First-principles data

Compound	Symmetry	Method	G [GPa]	Young's modulus E [GPa]	measured
Fe2O3	Imm2	r2SCAN+U	22	60	Fe2O3 (R-3c): Young's modulus = 228 GPa (298 K); Fe2O3 (hematite, R-3c): shear modulus = 95.2 GPa